molybdenum rhenium arsenide (MoRe2As7) (space group I4/mmm), no spin by r2SCAN+rVV10 => density ρ 9.78 g/cm^3, atomisation energy per atom 4.52 eV atom⁻¹
CsScReIr4As2 (space group P4/mmm) by DFT (r2SCAN) => G-modulus 54 GPa, Young's modulus E 132 GPa
Cu2 Ni3 O8 Te2 (space group R-3m) by r2SCAN+U => largest local moment 1.68 μB, saturation magnetisation μ_0M_s 0.00 T, energy by which FM order is favored over the best competing order -5 meV per magnetic atom
α-Se4N4(0 1 0) surface by r2SCAN+rVV10 => surface formation energy 0.21 J m⁻²
Ac1 Ca2 I4 P1 (space group P21/m) by DFT (r2SCAN) => calculated E_gap 2.09 eV
Hf-Ti-W compound HfTiW4 (space group F-43m), (1 1 1) surface by DFT (r2SCAN) => surface formation energy 3.31 J m⁻²
Y-Ni-Zn compound Y2NiZn (space group Amm2) by MS2 => density ρ 5.85 g/cm^3, total density of states (TDOS) at EF 0.91 per eV per atom
bismuth magnesium sulfide (Bi2MgS4) (space group Fd-3m), Pb incorporated on the Bi sublattice by r2SCAN, against HSE06's band edges => acceptor level above the VBM 0.63 eV, depth of the defect's deepest level from the nearer band edge 0.63 eV, classical capture barrier height in the configuration coordinate diagram 1.01 eV
gold indium aluminum sulfide (Au17InAl18S36) (space group Amm2) by B3LYP => calculated electronic band gap Eg with SOC included 1.66 eV
barium scandium iridium oxide (Ba15Sc16Ir4O45) (space group C2/m) by HSEsol => heat of formation -3.10 eV atom⁻¹
LiNbO3-type FeGaO3 (space group R3c) by r2SCAN+U => bulk modulus B0 223 GPa [lab value: bulk modulus = 223 GPa (powder, synchrotron X-ray diffraction in a diamond anvil cell)]
lithium magnesium titanium oxide (Li2MgTi3O8) (space group P63mc) by DFT (r2SCAN) => density ρ 3.56 g/cm^3, energy above the convex hull of competing phases 38 meV/atom, atomisation energy per atom 6.04 eV atom⁻¹